First-principles data

crystal & symmetry & case & functional & remark & result & expt. \\
\hline
ZrPt3Si4 & Pm & - & r2SCAN+D3(BJ) & - & near-Fermi-level density of states (DOS, window half-width ≈ 0.4 eV) 0.415 states/eV per atom & - \\
hcp Cu & P63/mmc & (0001) surface, 10.6 Å film & rSCAN & doubtful: it includes the strain energy of another functional's geometry & E_surf 1.5 J/m² & Cu (Fm-3m): mean surface energy 1.6 J/m² (just below melting point, approximate) \\
trigonal MoWSe₂Te₂ & P3m1, no. 156 & Br incorporated on the Se sublattice (Br(Se)) (next to 3 W), 1/8 substitution & PBE+D3(BJ) & - & lattice parameter along the a axis 3.380 angstrom; c-axis lattice parameter 13.23 angstrom; average bond length at the dopant site (3 nearest neighbors) 2.620 angstrom; volume change per atom -0.211 % & - \\
trigonal Cu₆BrCl₅ & P31m, no. 157 & - & GFN1-xTB (tight binding) & - & compression modulus 58 GPa & - \\
GaInN2 & R-3m & - & PBE0@PBE & - & theoretical E_gap 1.9 eV & In0.5Ga0.5N (alloy, wurtzite, P63mc): band gap 1.75 eV (film, 295 K, optical absorption) \\
trigonal GeSi₃C₃Sn & P3m1, no. 156 & neutral missing C atom (V(C)) (site 1 of 3), -1.5% biaxial epitaxial strain on (0001) (ordered-phase indexing), 32-atom simulation cell & DFT-PBE & - & near-Fermi-level density of states (DOS, window half-width ≈ 0.4 eV) 0.141 states/eV per atom & - \\
In2AlAs3 & Imm2 & - & PET-MAD-S 1.6 (machine-learned potential) & - & cell volume per atom 26 Å3/atom & - \\
AlBN₂ & - & Si incorporated on the B sublattice (Si(B)) in a sheet, 1/8 substitution & PET-OMat-S (machine-learned potential) & - & energy of substitution 0.6 eV & - \\
trigonal Cd₃SeTe₂ & P3m1, no. 156 & - & PBE+D4 & - & theoretical max. energy gap near EF 0.339 eV; theoretical gap between the highest occupied and lowest unoccupied levels 0.339 eV & - \\
Ni₃Fe₂ & - & (100) surface slab, parent-cubic {211} orientation, with a thickness of about 7 Å & DFT-PBE & - & work function Φ 4.5 eV & - \\
trigonal GaInSe₂ & P3̄m1, no. 164 & ultrathin sheet, 3 ML & PBE+D3(BJ) & - & average nearest-neighbor distance 2.573 angstrom; thickness d from the bottommost to the topmost atom 21.54 angstrom; average interlayer spacing 8.207 angstrom & - \\
orthorhombic Ni₃Ta & Pmmn, no. 59 & (1 0 0) facet, thickness t = 8.5 Å & DFT-PBE & - & average nearest-neighbor distance 2.509 angstrom; distance between the top and bottom atomic planes of the slab 6.378 angstrom; closest atom–atom distance 2.459 angstrom & - \\
L10 iron palladium & - & (1 1 0) facet, thickness t = 9.6 Å & DFT-PBE & - & near-Fermi-level density of states (DOS, window half-width ≈ 0.2 eV) 0.893 states/eV per atom; spin polarization around the Fermi energy -68.06 %; largest single-site spin moment (m_max) 3.140 Bohr magnetons & - \\
cubic AlPdLi₂ & F4̄3m, no. 216 & (1 1 0) facet, thickness t = 10.8 Å & DFT-PBEsol & - & work function Φ 3.8 eV & - \\
tetragonal CuCaO₂ & P4/mmm, no. 123 & neutral Ca antisite on the Cu site (Ca(Cu)), 32 atoms per supercell & DFT-r2SCAN & - & near-Fermi-level density of states (DOS, window half-width ≈ 0.4 eV) 0.153 states/eV per atom & - \\
Mo5B6 & Cmmm & - & DFT-r2SCAN & - & near-Fermi-level density of states (DOS, window half-width ≈ 0.4 eV) 0.378 states/eV per atom & - \\
Co (cobalt) & - & (0001) surface slab, ~12 Å thick, outermost Co replaced by Pd & DFT-PBE & - & near-Fermi-level density of states (DOS, window half-width ≈ 0.2 eV) 0.869 states/eV per atom; spin polarization around the Fermi energy -58.95 %; largest single-site spin moment (m_max) 1.774 Bohr magnetons & - \\
In2CrO6 & P-31m & - & DFT-r2SCAN & - & theoretical E_gap 0.6 eV & - \\
rhombohedral Zn₄CdS₄Te & R3m, no. 160 & - & DFT-PBE & without LO-TO splitting & highest-frequency Γ mode without LO–TO splitting 320 cm⁻¹ & - \\
monoclinic In₅P₃Sb₂ & Cm, no. 8 & neutral missing P atom (V(P)) (site 3 of 3), pure-element reservoirs, 30-atom supercell & DFT-PBEsol & doubtful & E_form 2.1 eV & - \\
monoclinic SnAl₄O₈ & C2/m, no. 12 & neutral missing O atom (V(O)) (next to 3 Al), 26 atoms per supercell & DFT-PBEsol & - & theoretical max. energy gap near EF 2.582 eV; theoretical gap between the highest occupied and lowest unoccupied levels 2.582 eV & - \\
rhombohedral Nb₃ZrC₄ & R3̄m, no. 166 & Hf incorporated on the Nb sublattice (Hf(Nb)) (site 2 of 2), 1/12 substitution & PET-MAD-S 1.6 (machine-learned potential) & - & energy of substitution -1.0 eV & - \\
Li3Al2 & R-3m & Zn substituting for Al, 7.14% Zn & DFT-PBEsol & - & lattice parameter along the a axis 4.423 angstrom; c-axis lattice parameter 13.96 angstrom; average bond length at the dopant site (14 nearest neighbors) 2.885 angstrom; volume change per atom -0.686 % & - \\
VNbC2 & P-6m2 & (11-20) surface, 5.9 Å film & DFT-r2SCAN & - & near-Fermi-level density of states (DOS, window half-width ≈ 0.2 eV) 0.466 states/eV per atom; spin polarization around the Fermi energy 21.22 %; largest single-site spin moment (m_max) 0.716 Bohr magnetons & - \\
monoclinic AgP₂VSe₆ & C2, no. 5 & ultrathin sheet, layer count 1 & rev-vdW-DF2 & doubtful: the cells may differ in a second way, such as a distortion that only some of them made, so their differences needn't come from the stated change & ΔHf -0.2 eV/atom & - \\
monoclinic W₂S₃Se & Pm, no. 6 & - & PBE+D3(BJ) & - & lattice parameter along the a axis 5.516 angstrom; lattice constant b 3.189 angstrom; c-axis lattice parameter 12.40 angstrom; density ρ 8.347 g cm⁻³; average nearest-neighbor distance 2.427 angstrom; conventional unit-cell parameter β 97.98 degrees & - \\
PtCo & - & (112̄0) surface slab, parent-cubic {110} orientation, with a thickness of about 8 Å & vdW-DF-cx & - & theoretical E_gap 0.0 eV & - \\
trigonal NbHf₂CN₂ & P3m1, no. 156 & - & DFT-r2SCAN & - & near-Fermi-level density of states (DOS, window half-width ≈ 0.4 eV) 0.279 states/eV per atom & - \\
Al₈Te₄SeS₃ & - & ultrathin sheet & DFT-PBEsol & doubtful & electron affinity χ 3.9 eV & - \\
tetragonal PdF₄ (palladium tetrafluoride) & I4₁md, no. 109 & - & DFT-PBEsol & - & cell volume per atom 13 Å3/atom & PdF4 (Fdd2): volume 12.57 Å³/atom (diffraction) \\
MgInAlO4 & Imma & - & HSE06@PBE & - & theoretical max. energy gap near EF 4.303 eV; theoretical gap between the highest occupied and lowest unoccupied levels 4.303 eV & - \\
rhombohedral InSe (indium monoselenide) & R3m, no. 160 & ultrathin sheet, 3 ML & PBE+D3(BJ) & - & ionization energy 5.5 eV & - \\